ZrS2, 2D form, -0.75% uniaxial strain along the shortest lattice vector by PBE0@PBE => conduction band minimum below the vacuum level 4.51 eV
NiClI, 2D form, +1% in-plane biaxial strain by LDA+U => net magnetization 0.67 Bohr magnetons per atom
zinc-blende HgSe (F-43m), +1.5% biaxial strain in the (001) plane by PBEsol => strain energy Es 1.361 meV per atom, direction-averaged in-plane stress σip (positive for tension) 0.527 GPa
YCr5Fe7 (Imm2), (001) biaxial strain, ε = +2% by PBEsol => cell length a 4.748 angstrom, b lattice parameter 8.269 angstrom, c 8.057 angstrom, volumetric mass density 7.767 g/cm3, mean NN distance 2.335 angstrom, shortest Cr–neighbor distance in the first coordination shell 2.151 angstrom
ordered WS0.75Se1.25 (P3m1), P3m1 chemical order, 25% hetero-pairs by GFN1-xTB (tight binding) => relative energy vs. the P3m1 ordering with 30% heteroatomic pairs -2.083 meV per atom
CaSi2 (P4132) by HSEsol (remark: doubtful: the step to a band edge, which was taken from another method's bands, may not hold here) => theoretical band gap 0.00 eV; vs measured: CaSi2 (3-layer polytype, R-3m): band gap = 0 eV (metallic, no gap)
Pb2ZrSnO6 (Pmm2) by HSE06@PBE => theoretical lowest direct bandgap 3.688 eV
PbSiN2 (R3m) by PBE+D3(BJ) => cell length a 3.125 angstrom, c 21.33 angstrom, volumetric mass density 7.271 g/cm3, mean NN distance 1.885 angstrom
Y2GeSiO7 (Cm) by r2SCAN (remark: doubtful: it includes the strain energy of another functional's geometry) => formation energy per atom -3.14 eV atom⁻¹
TaS2 (C2/m) by optB88-vdW => formation energy per atom -1.30 eV atom⁻¹; vs measured: TaS2 (P63/mmc): formation enthalpy = -354 kJ/mol (powder, Kubaschewski's thermochemical tables)
ordered GeSe0.5Te0.5, 2D form, uniaxial strain εyy = -1%, y in-plane and ⊥ shortest lattice vector by PBE0@PBE => ionization potential (IP) 4.70 eV
Sr2CuWO6 (I4/m) by WC (remark: doubtful) => D(E) averaged from about 0.2 eV below to about 0.2 eV above EF 0.359 states/eV per atom
CoNi3Ge2Si2 (Pm) by PBEsol => formation energy per atom -0.48 eV atom⁻¹
CoPtCu (P3m1) by SCAN => D(E) averaged from about 0.2 eV below to about 0.2 eV above EF 0.767 states/eV per atom, degree of spin polarisation around EF -60.81 %, largest local magnetic moment (spin contribution) 2.043 Bohr magnetons
MnIrAl2 (P4/mmm) by PBEsol => volumetric mass density 9.715 g/cm3, mean NN distance 2.557 angstrom, cell length a 4.196 angstrom, c 2.924 angstrom, average of the 8 shortest interatomic distances from the Ir site 2.557 angstrom
ordered AlSe0.5S0.5, 2D form by PBEsol+SOC => ionization potential (IP) 6.03 eV
CdFePBr, 2D form by LDA (VWN) (remark: not the ground state) => D(E) averaged from about 0.2 eV below to about 0.2 eV above EF 0.586 states/eV per atom, degree of spin polarisation around EF -60.07 %, largest local magnetic moment (spin contribution) 2.558 Bohr magnetons
Nb3W3Co6Pt (Cm) by PET-OMat-S (machine-learned potential) => shear modulus (VRH average) 102.4 GPa, VRH Young's modulus 266.7 GPa, ν_VRH 0.302, polycrystalline longitudinal sound velocity 5.311 km/s, transverse acoustic velocity vT in polycrystalline form 2.826 km/s, Debye temperature from elastic constants 392.5 K
LuScTi2O7 (C2/m) by PBEsol (remark: doubtful) => CBM effective mass 3.52 m_e
WS2, sheet, +4.5% uniaxial strain along a shortest lattice vector by PBE0@PBE => ionization potential (IP) 6.25 eV
TiTa2NbN4 (P2/m) by MACE-MPA-0 (machine-learned potential) => volume per atom 10.6 Å³/atom
Ru (Fm-3m) by WC => D(E) averaged from about 0.4 eV below to about 0.4 eV above EF 1.109 states/eV per atom
ScInAlN3 (P3m1) by MACE-MPA-0+D3(BJ) (machine-learned potential) => shear modulus (VRH average) 120.6 GPa, VRH Young's modulus 306.1 GPa, second-order elastic constant C11 400.5 GPa, second-order elastic constant C12 154.5 GPa, second-order elastic constant C13 115.4 GPa, second-order elastic constant C33 420.8 GPa
Pd2MnO4 (I41/amd) by r2SCAN => net magnetization 0.43 Bohr magnetons per atom